Simulation summary

wurtzite ZnSe (space group P63mc), (10-10) surface, 3.5 Å film; HSE06+D3(BJ); ionization energy: 6.39 eV [measured: ZnSe (phase not stated): ionisation energy = 6.82 eV (photothreshold)]
SnGeO4, film with its surfaces parallel to the (100) planes, about 10 Å thick ({110} on the underlying tetragonal axes), with Se for the outermost O; revTPSS (remark: doubtful); work function Φ: 4.93 eV
TiO2(B) (space group C2/m), (110)-oriented surface, 10.7 Å film; DFT (PBE); ionization energy: 7.20 eV [measured: TiO2 (P42/mnm): ionisation energy = 8.2 eV ((110) face)]
rock-salt CaSe, As incorporated on the Se sublattice (As_{Se}), 1 in 16; DFT (PBEsol) (remark: doubtful: the moment doesn't fit the electron count, so bands are partly filled on this k-mesh); total magnetic moment per cell: 0.775 Bohr magnetons; maximum local spin moment: 0.198 Bohr magnetons
(100) Fe4Ni surface (space group C2/m), 17.2 Å film; DFT (PBEsol); work function Φ: 4.25 eV
Ti6GaAlC2 (space group P4/mmm), Mg incorporated on the Ti sublattice (Mg_{Ti}) (site 3 of 3), 16.7% Mg; DFT (PBEsol); a: 4.139 Å; cell length c: 8.383 Å; mean distance between the dopant and its 2 nearest neighbours: 2.100 Å; per-atom volume change ΔV/V0: 1.772 %
monoclinic Bi2O3; HSE06@PBE; calculated Eg (direct): 3.433 eV [measured: Bi2O3 (β, tetragonal, P-421c): band gap = 2.58 eV]
In2GaAl2P5 (space group Cm); WC; reciprocal of the direction-averaged inverse hole effective mass: 0.252 m_e
InGa3Se3S (space group P3m1), neutral S-on-Ga antisite (S_{Ga}) (next to 1 Ga and 3 Se), 32-atom cell; PBE+D3(BJ); total magnetic moment per cell: 1 Bohr magnetons; maximum local spin moment: 0.261 Bohr magnetons
(11-20) Al2CTe surface (space group R3m), 9.1 Å film; PBE+D3(BJ); calculated bandgap energy: 0.46 eV
(100) LaNi2Si2 surface (space group I4/mmm), 8.2 Å film; DFT (PBEsol); mean nearest-neighbour (NN) spacing: 2.402 Å; slab thickness d between the centres of the outermost atoms: 6.203 Å; shortest interatomic distance d_min: 2.235 Å
(010) orthorhombic V2O5 surface (space group Pmmn), 17.3 Å film; hybrid DFT (HSE06); ionization energy: 7.64 eV
SnGeBi4Se4Te4, neutral Sn-on-Bi antisite (Sn_{Bi}) (site 2 of 4) in a sheet, 28-atom cell; DFT (LDA); calculated largest spacing between adjacent energy levels near the Fermi level: 0.228 eV; calculated highest occupied to lowest unoccupied eigenvalue gap: 0.000 eV
3R-MoSSe (space group R3m), sheet, 1 layer; DFT (LDA) (remark: doubtful: it includes the strain energy of another functional's geometry); E_form: -0.86 eV atom⁻¹
(11-20) InGaN2 surface (space group P3m1), 5.0 Å film; PBE+D4; electron affinity: 4.64 eV
(010) TaNbAl6 surface (space group C2/m), 7.7 Å film; DFT (r2SCAN); work function Φ: 4.39 eV
β-FeB (space group Pnma); DFT (PBE); a: 5.443 Å; b: 2.948 Å; cell length c: 4.004 Å; ρ_calc: 6.891 g/cm^3; mean nearest-neighbour (NN) spacing: 1.968 Å; shortest interatomic distance d_min: 1.792 Å [measured: a = 5.51, b = 2.95, c = 4.06 Å (powder, room-temperature XRD, on the paper's own axes), density = 6.7 g/cm³ (orthorhombic)]
YbTe, film with its surfaces parallel to the (001) planes, about 12 Å thick; DFT (r2SCAN) (remark: 4f levels left out); ionization energy: 4.98 eV
(11-20) δ′-NbN surface, 10.4 Å film; PW91; DOS within ~0.2 eV of EF: 0.413 states/eV per atom
InAl3O6 (space group R3), N incorporated on the O sublattice (N_{O}) (3-fold site), 16.7% N; DFT (LDA); total magnetic moment per cell: 1 Bohr magnetons; maximum local spin moment: 0.554 Bohr magnetons
InGaAl2N4 (space group P-42m), neutral In-on-Al antisite (In_{Al}), 32-atom cell; DFT (PBEsol); average outward relaxation of the first-neighbor shell around the defect: 0.208 Å; displacement d_max of the most displaced host atom: 0.208 Å
PbF2 (space group Fm-3m), (111) surface, 10.2 Å film; optB88-vdW (remark: doubtful: the cell isn't fully relaxed); calculated bandgap energy: 4.28 eV [measured: bulk PbF2 (Fm-3m): band gap = 5.84 eV (298 K, reflectance)]
Cd2HgZn2Te5 (space group Cm); MACE-MPA-0 (machine-learned potential); Hill-averaged shear modulus GH: 15.12 GPa; VRH-averaged elastic modulus E: 40.02 GPa; frequency of the highest optical mode at Γ in the computed cell: 166.0 cm⁻¹; excess enthalpy over a mechanical mixture of Imm2 Cd3Zn2Te5 and Imm2 Hg3Zn2Te5: 0.675 meV/atom; Poisson's ratio (Voigt–Reuss–Hill average): 0.324; vL (polycrystal): 3.147 km s⁻¹
Au2InSb (space group P21/m); r2SCAN+SOC (remark: doubtful); DOS within ~0.2 eV of EF: 0.375 states/eV per atom
AlIn3AsSb3 (space group R3m); DFT (r2SCAN); effective mass of electrons: 0.03 m_e
GaAlSb2 (space group P3m1), C incorporated on the Sb sublattice (C_{Sb}) (site 5 of 6), 1 in 18; DFT (PBEsol); a: 4.248 Å; cell length c: 21.22 Å; mean distance between the dopant and its 4 nearest neighbours: 2.046 Å; per-atom volume change ΔV/V0: -4.520 %
GeSiN2O (space group P21), (001) surface, 4.8 Å film; r2SCAN+D3(BJ)-ATM; calculated Eg (direct): 3.241 eV
CdHg5S6 (space group P31m); DFT (PBEsol); volume per atom: 25.4 Å³/atom
B2 NiAl (space group Pm-3m), (110) surface, 12.0 Å film; DFT (LDA); mean nearest-neighbour (NN) spacing: 2.424 Å; slab thickness d between the centres of the outermost atoms: 10.21 Å; shortest interatomic distance d_min: 2.365 Å
GeSi2N4 (space group Imma); DFT (PBEsol); static k value: 14.2
Y2ScInN4 (space group R3m), neutral Sc vacancy (V_{Sc}), under -3.6% of biaxial strain in the (0001) plane, 32-atom cell; DFT (PBEsol) (remark: doubtful: the moment doesn't fit the electron count, so bands are partly filled on this k-mesh); calculated largest spacing between adjacent energy levels near the Fermi level: 0.456 eV; calculated highest occupied to lowest unoccupied eigenvalue gap: 0.000 eV
Si (space group I41/amd), neutral F interstitial, under -0.8% of biaxial strain in the (001) plane, 32-atom cell, from the pure elements; DFT (r2SCAN) (remark: doubtful: it includes the strain energy of another functional's geometry); energy of formation: -1.32 eV